monoclinic ordered Sn₀.₅Ge₀.₅O₂ (P2₁/c, no. 14) was studied in SOGGA, where its frequency of the highest optical mode at Γ in the computed cell equals 706.0 1/cm and its energy of mixing ΔE_mix (reference states: SnO₂ and GeO₂, both in space group Pa3̄) equals -3.103 meV atom⁻¹. orthorhombic CaAg₂La (Immm, no. 71) was studied in PET-OMAD-S (machine-learned potential), where its frequency of the highest optical mode at Γ in the computed cell equals 161.3 1/cm. Within PBEsol, rhombohedral BaCN₂ (barium cyanamide) (R3̄m, no. 166) is found to have a frequency of the highest optical mode at Γ in the computed cell of 2008 1/cm. orthorhombic Sn₃PbSSe₂Te (Pmm2, no. 25) was studied in PET-OMat-S (machine-learned potential), where its frequency of the highest optical mode at Γ in the computed cell equals 181.3 1/cm. Within r2SCAN+D3(BJ), monoclinic PoSe₂ (C2/m, no. 12) is found to have a frequency of the highest optical mode at Γ in the computed cell of 201.0 1/cm. tetragonal AlO (aluminum monoxide) (I4/mmm, no. 139) was studied in PBEsol+D3(BJ)-ATM, where its frequency of the highest optical mode at Γ in the computed cell equals 724.4 1/cm. CdTi2C (Cm) was studied in PET-OMat-S (machine-learned potential), where its frequency of the highest optical mode at Γ in the computed cell equals 664.2 1/cm. Within MACE-MPA-0 (machine-learned potential), monoclinic RbPS₂ (Cc, no. 9) is found to have a frequency of the highest optical mode at Γ in the computed cell of 546.9 1/cm. Within r2SCAN, triclinic PbB₂ZrS₅O (P1, no. 1) is found to have a frequency of the highest optical mode at Γ in the computed cell of 1220 1/cm and an energy of mixing ΔE_mix (reference states: PbB₂ZrO₆ and PbB₂ZrS₆, both in space group R3̄) of 3.796 meV atom⁻¹. Within PBEsol, orthorhombic CaCoOS (Cmc2₁, no. 36) (+1.5% shear, axes [010] and [100]) is found to have a frequency of the highest optical mode at Γ in the computed cell of 602.5 1/cm, a maximum local spin moment of 1.815 Bohr magnetons, an E_strain of 0.405 meV atom⁻¹ and a σ_shear of 0.555 GPa. As measured, unstrained CaCoOS (P63mc) has an ordered moment of 2.72 μB (for Co, 8 K, neutron powder diffraction). Pb4Se3Te (C2/m) was studied in PET-MAD-S 1.6 (machine-learned potential), where its frequency of the highest optical mode at Γ in the computed cell equals 129.6 1/cm. chalcopyrite MgSiSb₂ was studied in LDA, where its frequency of the highest optical mode at Γ in the computed cell equals 343.9 1/cm. tetragonal CdF₂ (cadmium fluoride) (P4₂/mnm, no. 136) was studied in r2SCAN, where its frequency of the highest optical mode at Γ in the computed cell equals 464.4 1/cm. WO3 (P4/nmm) (-3.6% biaxial strain in the (100) plane, other dimensions held) was studied in HSE06, where its frequency of the highest optical mode at Γ in the computed cell equals 1169 1/cm, its E_strain equals 44.95 meV atom⁻¹ and its mean biaxial stress (tension positive) equals -16.17 GPa. tetragonal Ca₃MgCu₂ (P4/mmm, no. 123) was studied in PET-OMat-S (machine-learned potential), where its frequency of the highest optical mode at Γ in the computed cell equals 200.0 1/cm. orthorhombic Sr₃CaS₃O (Amm2, no. 38) was studied in MACE-MPA-0+D3(BJ) (machine-learned potential), where its frequency of the highest optical mode at Γ in the computed cell equals 299.9 1/cm and its energy of mixing ΔE_mix (reference states: Sr₃CaO₄ and Sr₃CaS₄, both in space group Cmmm) equals 105.1 meV atom⁻¹.